Calculated properties

When HoMn12 [I-4m2] is calculated with DFT (r2SCAN), the formation enthalpy is -0.03 eV atom⁻¹.
We ran HSE06+D3 on monoclinic Bi3SbTe6 [C2/m] and found that its formation enthalpy is -0.23 eV atom⁻¹.
We ran r2SCAN+rVV10 on orthorhombic YZrAsS5 [P2_12_12_1] and found that its formation enthalpy is -1.47 eV atom⁻¹.
When tetragonal CsCeMnCl7 [P4_2/mmc] is calculated with r2SCAN+U, the formation enthalpy is -2.03 eV atom⁻¹.
We ran r2SCAN+U on Cu2FeSc2RhO7 [R3m] and found that its formation enthalpy is -2.15 eV atom⁻¹.
We ran DFT (r2SCAN) on monoclinic CaAg2HfO4 [P2/c] and found that its formation enthalpy is -2.32 eV atom⁻¹.
When monoclinic TiSbCO5 [C2/m] is calculated with r2SCAN+U+rVV10, the formation enthalpy is -1.99 eV atom⁻¹.
We ran r2SCANh on α-magnesium arsenide and found that its formation enthalpy is -0.82 eV atom⁻¹. Experimentally, it has a formation enthalpy of -0.873 eV/atom (cubic).
We ran DFT (r2SCAN) on rhombohedral CaZnSn2 [R3m] and found that its formation enthalpy is -0.40 eV atom⁻¹.
We ran DFT (r2SCAN) on monoclinic tungsten dioxide (without spin polarization) and found that its formation enthalpy is -1.90 eV atom⁻¹. Experiment gives WO2 (P21/c) a formation enthalpy of -589.6 kJ/mol (298 K, Kubaschewski thermochemical tables).
We ran r2SCAN+rVV10 on trigonal Au2SbSe3 [P-3m1] and found that its formation enthalpy is 0.08 eV atom⁻¹.
We ran r2SCAN+rVV10 on orthorhombic Bi2GeSe5 [Cmc2_1] and found that its formation enthalpy is -0.22 eV atom⁻¹.
We ran DFT (r2SCAN) on orthorhombic Ag2TaSbO6 [Imma] and found that its formation enthalpy is -1.67 eV atom⁻¹.
We ran r2SCAN+U on Fe2MoO6 [Pbcn] and found that its formation enthalpy is -1.76 eV atom⁻¹.
When tetragonal cadmium fluoride [P4_2/mnm] is calculated with DFT (r2SCAN), the formation enthalpy is -2.45 eV atom⁻¹. In the lab, CdF2 (Fm-3m) shows a formation enthalpy of -164.9 kcal/mol, or -2.384 eV/atom (298 K).
We ran DFT (r2SCAN) on orthorhombic Ca3Y2Sb4 [Cmcm] and found that its formation enthalpy is -1.17 eV atom⁻¹.
When trigonal Hf2Ag3B3 [P-3m1] is calculated with DFT (r2SCAN), the formation enthalpy is -0.57 eV atom⁻¹.
We ran DFT (r2SCAN) on tetragonal Mn2TcSi [I4/mmm] and found that its formation enthalpy is -0.19 eV atom⁻¹.
We ran DFT (r2SCAN) on CoBO3 [R-3c] and found that its formation enthalpy is -1.89 eV atom⁻¹.
We ran r2SCAN+U+rVV10 on orthorhombic PbMnGeO4 [Pnma] and found that its formation enthalpy is -1.79 eV atom⁻¹.
When rhombohedral magnesium tellurite [R-3] is calculated with DFT (r2SCAN), the formation enthalpy is -1.90 eV atom⁻¹.
We ran DFT (r2SCAN) on tetragonal Cd2MnO4 [I4/mmm] and found that its formation enthalpy is -1.46 eV atom⁻¹.
When PdScAlTe5 [P3m1] is calculated with r2SCAN+rVV10, the formation enthalpy is -0.73 eV atom⁻¹.
We ran DFT (r2SCAN) on trigonal Ag2GaAlO4 [P-3m1] and found that its formation enthalpy is -1.79 eV atom⁻¹.
We ran r2SCAN+U on monoclinic GaV2O4 [C2/c] and found that its formation enthalpy is -2.35 eV atom⁻¹.
When monoclinic GdAsO3 [Cm] is calculated with DFT (r2SCAN), the formation enthalpy is -2.48 eV atom⁻¹.
When monoclinic AlZr2Se6 [P2_1/m] is calculated with r2SCAN+rVV10, the formation enthalpy is -1.31 eV atom⁻¹.
We ran r2SCAN+U+rVV10 on orthorhombic iron oxychloride [Pca2_1] and found that its formation enthalpy is -1.31 eV atom⁻¹. Measurements on FeOCl (Pmmn) find a formation enthalpy of -414.2 kJ/mol (powder, 298 K, calorimetry).
When SrLaGe3 [I-42d] is calculated with DFT (r2SCAN), the formation enthalpy is -0.74 eV atom⁻¹.
When orthorhombic MnCuP [Pnma] is calculated with DFT (r2SCAN), the formation enthalpy is -0.38 eV atom⁻¹.
We ran DFT (r2SCAN) on tetragonal Nb11MoSb4 [P-4m2] and found that its formation enthalpy is -0.34 eV atom⁻¹.
We ran r2SCAN+rVV10 on trigonal Sn2SbO6 [P3] and found that its formation enthalpy is -1.71 eV atom⁻¹.